Ga3PSb2 [P3m1], +1.5% shear strain between [0001] and [11-20] by GGA-PBEsol (remark: without LO-TO splitting) => highest zone-center phonon frequency 339 cm-1
Cd2Ge [Fm-3m] by r²SCAN (remark: without LO-TO splitting) => highest zone-center phonon frequency 120 cm-1
BP [P6_3/mmc], at 2 GPa by GFN1-xTB (tight binding) (remark: doubtful: it relaxed to a cell whose proportions differ from the given one's by over 8%; without LO-TO splitting) => highest zone-center phonon frequency 324 cm-1; vs measured: BP (zinc blende, F-43m) at ambient pressure: highest zone-centre phonon 794 cm⁻¹ (300 K, Raman scattering)
thortveitite-type Sc2Si2O7, +3% biaxial strain in the (100) plane, other dimensions held by r2SCAN+D3(BJ)-ATM (remark: without LO-TO splitting) => highest zone-center phonon frequency 1128 cm-1